When BN (hexagonal layered, P63/mmc) is measured, the smallest direct gap is 6.36 eV (film, 300 K, photocurrent excitation spectroscopy). Calculations on BN in F-43m (at 2 GPa) with GFN1-xTB (tight binding) yield a calculated min. direct gap of 9.918 eV. With PBEsol, we obtain for YAlN2 in P3m1 a heat of formation of -1.33 eV/atom.